bismuth tribromide (BiBr<sub>3</sub>) (P-3, no. 147) | PBE+D3(BJ) | atomic volume 37.6 Å³/atom; vs measured: BiBr3 (C2/m): volume = 36.37 Å³/atom (diffraction)
CsInCl<sub>4</sub> (P4<sub>2</sub>/nmc, no. 137) | PBEsol (remark: doubtful) | hole effective mass m<sub>h</sub>* harmonically averaged over directions 5.491 m_e
monoclinic InGaO<sub>3</sub>, ε_[010] = -1.5%, uniaxial | PBEsol | computed minimum direct energy gap 1.731 eV; vs measured: unstrained InGaO3 (β-Ga2O3 type, C2/m): band gap = 3.3 eV (approximate)
vacancy-ordered double perovskite cesium hexachlorotitanate, +0.75% [110]/[001] shear strain | PBEsol | total energy per atom referenced to zero strain 0.043 meV atom⁻¹ | τ 0.056 GPa
VC (P-6m2), -2% biaxial strain in the (0001) plane | LDA | total magnetic moment per atom 0.00 μ_B/atom
In<sub>2</sub>GaAlN<sub>4</sub> (P3m1, no. 156), ε_[0001] = +2.4%, uniaxial | PET-MAD-S 1.6+D3(BJ) (machine-learned potential) | total energy per atom referenced to zero strain 6.846 meV atom⁻¹ | uniaxial tensile stress (negative in compression) 7.010 GPa
sodium lanthanum sulfide (NaLaS<sub>2</sub>) (I4<sub>1</sub>/amd, no. 141) | PBE (remark: doubtful: it includes the strain energy of another functional's geometry) | formation energy -1.92 eV per atom
rubidium graphite (RbC<sub>8</sub>) (P6/mmm, no. 191), +3% biaxial (0001) strain at constant perpendicular cell length | PBE+D3(BJ) | computed VBM–CBM gap 0.00 eV; vs measured: unstrained RbC8 (Fddd): band gap = 0 eV (a metal, no gap)
KLiO<sub>2</sub> (P6<sub>3</sub>/mmc, no. 194) | MACE-MPA-0+D3(BJ) (machine-learned potential) | lowest optical-branch frequency at the BZ center (negative for an imaginary mode) -29.07 cm-1
CuGaSSe (I2<sub>1</sub>2<sub>1</sub>2<sub>1</sub>, no. 24) | SevenNet-0 (machine-learned potential) | formation energy -0.53 eV per atom
Ge<sub>7</sub>Si (P3m1, no. 156), ε_[11-20] = -2.25%, uniaxial | LDA | computed VBM–CBM gap 0.00 eV
CoNi<sub>5</sub>Al<sub>6</sub> (P2/m, no. 10), -0.8% (001) biaxial strain | PBE | atomic volume 12.0 Å³/atom
ScInAl<sub>2</sub>O<sub>6</sub> (Cm, no. 8) | r2SCAN | computed VBM–CBM gap 4.13 eV
TiMoP (Pmn2<sub>1</sub>, no. 31), +2.4% (001) biaxial strain | PBEsol | distance from Ti to its farthest first-shell neighbor 2.817 angstrom | ε<sub>zz</sub> (z normal to the (001) plane) -1.631 %
Pb<sub>3</sub>Si (R3m, no. 160) | PET-MAD-S 1.6 (machine-learned potential) | compression modulus 38 GPa
Hf<sub>2</sub>CN (P4/mmm, no. 123), +2% (100) biaxial strain | PET-MAD-S 1.6 (machine-learned potential) | total energy per atom referenced to zero strain 13.95 meV atom⁻¹ | ⟨σ<sub>∥</sub>⟩ (tension positive) 9.063 GPa
Na<sub>3</sub>ScF<sub>2</sub>Cl<sub>4</sub> (I4/mmm, no. 139) | PET-MAD-S 1.6 (machine-learned potential) | formation energy -2.54 eV per atom
ZnS (P63/mmc) | PBE | atomic volume 16.8 Å³/atom; vs measured: ZnS (16-layer polytype, P63mc): volume = 19.78 Å³/atom (diffraction)
lanthanum tantalate (LaTaO<sub>4</sub>) (P-4m2, no. 115) | GW (G₀W₀@PBE) | computed VBM–CBM gap 3.26 eV
ZrSi<sub>5</sub>N<sub>8</sub> (I-4, no. 82), at the lattice parameters of GeSi<sub>5</sub>N<sub>8</sub> | PBEsol | computed VBM–CBM gap 3.39 eV
rorisite (CaFCl) (P4/nmm) | GLLB-SC (remark: doubtful) | hole effective mass m<sub>h</sub>* harmonically averaged over directions 1.957 m_e
Zn<sub>4</sub>Se<sub>3</sub>Te (P3m1, no. 156) | PBEsol | hole effective mass m<sub>h</sub>* harmonically averaged over directions 0.246 m_e
Cd<sub>4</sub>Fe<sub>4</sub>CO (Pmmm, no. 47) | PBEsol | atomic volume 15.4 Å³/atom
BeSnAs2 (R3m) | PBE | formation energy -0.10 eV per atom
SrZnF<sub>4</sub> (Cmc2<sub>1</sub>, no. 36) | HSE06@PBE | computed VBM–CBM gap 6.91 eV
In5Al2As5Sb2 (R3m) | rev-vdW-DF2 (remark: doubtful: it includes the strain energy of another functional's geometry) | formation energy -0.20 eV per atom
AgLiTaNbO<sub>6</sub> (R3, no. 146) | PBE | effective mass of electrons 1.80 m_e
InGaSeTe (R3m), -1% biaxial strain in the (0001) plane | PBE+D3(BJ) | lowest optical-branch frequency at the BZ center (negative for an imaginary mode) 42.63 cm-1
Ge<sub>2</sub>N<sub>2</sub>O (Cmc2<sub>1</sub>, no. 36), -0.8% (001) biaxial strain | PBE | atomic volume 14.2 Å³/atom; vs measured: unstrained Ge2N2O (Cmc21): volume = 13.68 Å³/atom (diffraction)
iron ditelluride (FeTe<sub>2</sub>) (P6<sub>3</sub>/mmc, no. 194) | r2SCAN | density of states N(E) averaged over approximately E<sub>F</sub> ± 0.2 eV 0.413 states/eV per atom | spin polarisation near the Fermi level 27.64 % | max. atomic spin moment m<sub>s</sub> 2.481 μ_B
HfZrSe<sub>2</sub>Te<sub>2</sub>, 2D sheet, under an in-plane biaxial strain of +1.5% | PBE | total energy per atom referenced to zero strain 3.866 meV atom⁻¹ | avg. in-plane σ<sub>2D</sub> (tension > 0) 0.936 N/m
CoAu<sub>2</sub>Cu (C2/m, no. 12), +2% biaxial (100) strain at constant perpendicular cell length | LDA | density of states N(E) averaged over approximately E<sub>F</sub> ± 0.2 eV 1.140 states/eV per atom | average Fermi velocity 2.464 10⁵ m/s | spin polarisation near the Fermi level -74.07 % | max. atomic spin moment m<sub>s</sub> 1.668 μ_B